First-principles data

Q: What does r²SCAN+D3(BJ) give for Hf₂SnSSe₅ in P3m1 (-2% biaxial strain parallel to (0001))?
A: The volume is 24.3 Å³/atom.

Task: estimate the GGA-PBEsol result for NbWPtCu in Pmm2.
Answer: volume 14.8 Å³/atom

Task: estimate the N12 result for CaAl₂As₂ in R3̄m.
Answer: volume 22.3 Å³/atom

Task: estimate the r²SCAN result for CsCl-type RhIn in Pm-3m (+1% biaxial strain in the (110) plane).
Answer: volume 16.7 Å³/atom
Experiment gives unstrained RhIn (Pm-3m) a volume of 16.32 Å³/atom (diffraction).

Q: What does PBEsol+D3(BJ) give for CaAuAs in P6̄m2 (uniaxially strained by -1.2% along [11̄00])?
A: The volume is 21.1 Å³/atom.

Q: What does r²SCAN+D3(BJ) give for C₃H₆N₂S in P2₁/c (at 2 gigapascals)?
A: The volume is 8.3 Å³/atom.
In the lab, C3H6N2S (P21/c) at ambient pressure shows a volume of 9.55 Å³/atom (120 K, diffraction).

Task: estimate the vdW-DF result for AuLi2S2 in I4/mmm.
Answer: volume 20.0 Å³/atom

Q: What does r²SCAN give for Cu₂HgSiTe₃S in Pc?
A: The volume is 25.8 Å³/atom.

Q: What does MACE-MPA-0+D3(BJ) (machine-learned potential) give for Sc2SeO5 in Aem2?
A: The volume is 12.6 Å³/atom.

Q: What does SevenNet-0 (machine-learned potential) give for Fe₇Al in Fm3̄m?
A: The volume is 12.2 Å³/atom.

Task: estimate the GGA-PBEsol result for Ta4SnC2S in P-6m2.
Answer: volume 14.4 Å³/atom

Q: What does HSE give for SrPtF₆ in Fm3̄m?
A: The volume is 20.4 Å³/atom.

Q: What does Stillinger-Weber (force field) give for Cd₆ZnS₃Te₄ in R3m?
A: The volume is 29.0 Å³/atom.

Q: What does r²SCAN give for Cd7S5SeTe in R3m?
A: The volume is 21.8 Å³/atom.

Q: What does GGA-PBEsol give for La3AuO6 in P2/m?
A: The volume is 15.1 Å³/atom.

Q: What does GGA-PBEsol give for Au₅Co in Cmmm?
A: The volume is 16.1 Å³/atom.